At the LDA level, NpPt2 (space group Fd-3m) shows a cell volume per atom of 17.8 Å3/atom.
At the MACE-MPA-0 (machine-learned potential) level, tetragonal Ca4Ti3O10 (space group I4/mmm) (20 GPa) shows a cell volume per atom of 11.0 Å3/atom.
According to r2SCAN, monoclinic ZrIr3Ge2Si2 (space group Pm) has a cell volume per atom of 16.9 Å3/atom.
According to PBEsol, hexagonal SrMgGa4 (space group P6/mmm) has a cell volume per atom of 20.9 Å3/atom.
According to SCAN+rVV10, trigonal SrMnTeO6 (space group P312) has a cell volume per atom of 13.3 Å3/atom.
As measured, unstrained S (Fddd) has a volume of 25.32 Å³/atom (diffraction). At the HSE06+D3 level, trigonal sulfur (space group P3221) (biaxial ε∥ = +1.5%, (11-20) plane) shows a cell volume per atom of 27.4 Å3/atom.
According to PBEsol, orthorhombic Ti3MoSi4 (space group Pmmm) (biaxial ε∥ = -3%, (001) plane) has a cell volume per atom of 13.7 Å3/atom.
At the PET-OMat-S (machine-learned potential) level, MgCdMo2O8 (space group P2) shows a cell volume per atom of 12.1 Å3/atom.